First-principles data

Within GGA-PBEsol, IrNiGe₂ in Pmn2₁, #31 (-1% biaxial strain in the (001) plane) is found to have a longest distance from Ge to its first shell of neighbours of 2.602 Å and a strain normal to the (001) plane of 1.197 %.
Within r²SCAN+rVV10, Ga₈Se₅S₃ in Pm, #6 (remark: doubtful: it includes the strain energy of another functional's geometry) is found to have a formation energy of -0.7 eV/atom.
Within GGA-PBE, NdLaAl₂Si₂ in Imm2, #44 is found to have a volume of 22 Å³/atom.
Within PBE+D3(BJ), TiMoS₄ in P6̄m2, #187 (+1.5% uniaxial strain along [1-100], other dimensions held) is found to have an energy relative to the unstrained cell of 2.065 meV/atom and a uniaxial stress, positive in tension of 2.798 GPa.
Fe₃Co₄Ni in Amm2, #38 was studied in GGA-PBEsol, where its density of states within about 0.2 eV of the Fermi level equals 1.013 states/eV per atom, its spin polarisation near the Fermi level equals -52.66 % and its largest spin moment on one atom equals 2.444 μB.
CsTiCl₃ in P6₃/mmc, #194 was studied in RPBE (remark: doubtful), where its magnetic moment equals 0.2 μB/atom.
Within vdW-DF, MnPTe₃ in C2/m, #12 is found to have a magnetic moment of 0.0 μB/atom.
Within DFT-LDA, wurtzite CdS in P63mc is found to have a lowest optical phonon at the zone centre (negative if imaginary) of 40.98 cm⁻¹.
Within GGA-PBE, AuBiNb₂O₆ in Pmm2, #25 (on the lattice of AuBiV2O6) is found to have a calculated smallest direct gap of 0.587 eV.
GeSi₂ in I4̄m2, #119 was studied in GGA-PBEsol, where its lattice constant a equals 3.892 Å, its lattice constant c equals 16.51 Å, its density equals 3.421 g/cm³ and its mean distance to the nearest neighbour equals 2.377 Å.
Within GGA-PBEsol, CoAgCuPd in P3m1, #156 (+0.8% biaxial strain in the (0001) plane) is found to have a volume of 15 Å³/atom.
Ca₂HgH₆ in I4/mmm, #139 was studied in PET-OMAD-S (machine-learned potential), where its lowest optical phonon at the zone centre (negative if imaginary) equals -396.6 cm⁻¹.
Within HSE06@PBE, Sr₂NF in R3̄m, #166 is found to have a calculated smallest direct gap of 2.555 eV.
BaSrTi2O6 in Cm (+2% biaxial strain in the (001) plane) was studied in rigid-ion Morse (force field) (remark: doubtful; without LO-TO splitting), where its highest zone-center phonon equals 703 cm-1.
Within r²SCAN, CaSnTi₂O₆ in Amm2, #38 (remark: doubtful: it includes the strain energy of another functional's geometry) is found to have a formation energy of -3.0 eV/atom.
LaYSc₂O₆ in Pm, #6 was studied in GGA-PBEsol, where its electron effective mass equals 1.07 m_e.
wurtzite MgTe (-0.75% biaxial strain in the (0001) plane) was studied in GGA-PBE, where its lowest optical phonon at the zone centre (negative if imaginary) equals 38.69 cm⁻¹.
Bi₂OSeTe in R3m, #160 was studied in PBE+D3(BJ), where its lattice constant a equals 4.025 Å, its lattice constant c equals 26.55 Å, its density equals 8.567 g/cm³ and its mean distance to the nearest neighbour equals 2.759 Å.
CuCo₂ in C2/m, #12 was studied in GGA-PBEsol, where its density equals 9.399 g/cm³, its mean distance to the nearest neighbour equals 2.420 Å, its lattice constant a equals 10.75 Å, its lattice constant b equals 2.465 Å, its lattice constant c equals 4.962 Å and its β of the conventional cell equals 102.9 °.
MgZnO₂ in P3m1, #156 (-3% uniaxial strain along [0001], other dimensions held) was studied in PBE+D3(BJ), where its calculated smallest direct gap equals 1.915 eV. Measurements on MgZnO2 (alloy, P63mc) find a band gap of 4.5 eV (film).
TaNbO5 in Cmcm was studied in vdW-DF-cx, where its volume equals 19 Å³/atom.
Within DFT-LDA, YPb₃ in Pm3̄m, #221 is found to have a volume of 26 Å³/atom. In the lab, it shows a volume of 28.05 Å³/atom (diffraction).
CuNi₄GaSe₈ in F4̄3m, #216 (+0.75% biaxial strain in the (110) plane) was studied in GGA-PBEsol (remark: doubtful), where its mean in-plane stress, positive in tension equals 0.951 GPa.
Within r²SCAN, SnGeSi₆ in Amm2, #38 (+1.6% uniaxial strain along [010]) is found to have a calculated smallest direct gap of 0.469 eV.